Task: estimate the HSE03 result for neutral antisite Sc on the Nb sublattice (Sc_Nb) in barium scandium niobium oxide Ba₃ScNb₂O₉ in P3̄m1, trigonal (simulation box of 45 atoms) (remark: doubtful: the average over energy may be far from the value at the Fermi level itself, and can even change the other way).
Answer: electronic density of states near the Fermi level (within about 0.4 eV) 0.144 states/eV per atom

Task: estimate the HISS result for Ba₄N₂HBr in R3̄m, rhombohedral.
Answer: average electron effective mass 0.73 mₑ

Q: What does hybrid DFT (HSE06) give for Nb-site Mo (Mo_Nb) in KNaLaNbO₅ in P4/nmm, tetragonal (1 out of 4) (remark: doubtful: differences from other cells or methods may come from unequal k-meshes, smearings or other settings)?
A: The maximum local spin moment is 0.523 Bohr magnetons.

Q: What does DFT (r2SCAN) give for a neutral Gd vacancy in Gd2Si2O7 in C2/m (33-atom cell) (remark: doubtful: the cell isn't fully relaxed)?
A: The calculated widest gap in the density of states around EF is 4.417 eV and the calculated energy of the lowest unoccupied state relative to the highest occupied state is 0.181 eV.

Q: What does hybrid DFT (HSE06) give for IrRhCoNi intermetallic in R3m, rhombohedral (remark: doubtful: it includes the strain energy of another functional's geometry)?
A: The ΔHf is 0.01 eV atom⁻¹.

Q: What does rVV10 give for a neutral missing I atom (v_I) (site 2 of 3) in N₂H₃I₃ in P2₁/m, monoclinic (simulation box of 32 atoms) (remark: doubtful: the cell isn't fully relaxed)?
A: The total magnetic moment per cell is 1 Bohr magnetons and the maximum local spin moment is 0.522 Bohr magnetons.

Q: What does DFT (PBEsol) give for the (010) face of Ta₅Pd intermetallic in Cmmm, orthorhombic (d_slab = 13.5 Å)?
A: The work function Φ is 4.77 eV.

Q: What does hybrid DFT (HSE06) give for neutral interstitial C (Cᵢ) in Ti₄AlSiC₂ in P6̄m2, hexagonal (simulation box of 32 atoms)?
A: The electronic density of states near the Fermi level (within about 0.4 eV) is 0.335 states/eV per atom.

Task: estimate the WC result for the (100) face of potassium calcium tin sulfide K₂CaSn₂S₄ in C2/m, monoclinic (d_slab = 19.5 Å) (remark: doubtful: it includes the strain energy of another functional's geometry).
Answer: γ_surf 0.32 J m-2

Task: estimate the PBEsol+DMFT result for the rhodium aluminum germanide RhAl₆Ge₂ in P6̄2m, hexagonal.
Answer: maximum dynamically screened moment of a d shell in the paramagnetic state 0.042 Bohr magnetons, largest instantaneous d-electron local moment 1.099 Bohr magnetons and quasiparticle mass enhancement 1/Z 1.005

Task: estimate the DFT (r2SCAN) result for PbHf2ZrO7 in P21/m.
Answer: cell volume per atom 14.5 Å³/atom

Q: What does DFT (PBEsol) give for a (11-20) film of Co2Ni7 (about 8 Å thick ({211} on the underlying cubic axes), with Fe for the outermost Ni)?
A: The magnetic moment is 1.25 Bohr magnetons per atom.

Q: What does SOGGA give for Se substituting for Te in 1T-HfTe2 in P-3m1 (1 in 18)?
A: The electronic density of states near the Fermi level (within about 0.4 eV) is 0.269 states/eV per atom.

Task: estimate the DFT (r2SCAN) result for Al-site Sc (Sc_Al) (3-fold site) in Ga₂Al₂N₃P in R3m, rhombohedral (1 out of 8).
Answer: a-axis lattice constant 3.301 Å, unit-cell edge length c 33.26 Å, mean distance between the dopant and its 3 nearest neighbours 2.108 Å and per-atom volume change ΔV/V0 1.889 %

Q: What does DD-PBE0 give for chalcopyrite AgGaS2 in I-42d?
A: The calculated widest gap in the density of states around EF is 2.062 eV and the calculated energy of the lowest unoccupied state relative to the highest occupied state is 2.062 eV.
As measured, it has a band gap of 2.7 eV (77 K, photoluminescence excitation).

Task: estimate the DFT (PBEsol) result for CoPtPdCu intermetallic in P4mm, tetragonal.
Answer: electronic density of states near the Fermi level (within about 0.4 eV) 0.877 states/eV per atom, spin polarization near the Fermi level -47.45 % and maximum local spin moment 1.984 Bohr magnetons

Q: What does DFT (r2SCAN) give for Zn-site Al (Al_Zn) in yttrium indium zinc sulfide YInZnS₃ in Cmcm, orthorhombic (1 out of 6)?
A: The a-axis lattice constant is 3.928 Å, the cell length b is 14.69 Å, the unit-cell edge length c is 10.60 Å, the mean distance between the dopant and its 4 nearest neighbours is 2.275 Å and the per-atom volume change ΔV/V0 is 3.945 %.

Q: What does DFT (PBEsol) give for a neutral As vacancy in CaCo2As2 in I4/mmm (25-atom cell, from the pure elements)?
A: The defect formation enthalpy ΔHf is 3.14 eV.

Q: What does DFT (PBEsol) give for KAuC2 in P42/mmc (remark: doubtful)?
A: The mh* (harmonic average over directions) is 0.640 mₑ.

Q: What does hybrid DFT (HSE06) give for Ti₃Mo₃Ge₂Si in P6̄2m, hexagonal (remark: doubtful: it includes the strain energy of another functional's geometry)?
A: The ΔHf is -0.58 eV atom⁻¹.

Task: estimate the PET-OMat-S (machine-learned potential) result for the europium cadmium antimonide EuCd₂Sb₂ in P3̄m1, trigonal.
Answer: cell volume per atom 30.4 Å³/atom

Task: estimate the DFT (PBEsol) result for Ge substituting for Sn in Sc5Sn3 in P63/mcm (1 in 12).
Answer: energy of substitution -0.24 eV

Task: estimate the DFT (PBEsol) result for BaSiF₆ in Fm3̄m, cubic.
Answer: ΔHf -3.53 eV atom⁻¹
Experimentally, BaSiF6 (R-3m) has a formation enthalpy of -2952 kJ/mol (standard-value table reproduced from Lange's Handbook).

Q: What does hybrid DFT (HSE06) give for the (110) face of RuCuAl₃ intermetallic in I4mm, tetragonal (d_slab = 8.8 Å)?
A: The work function Φ is 4.44 eV.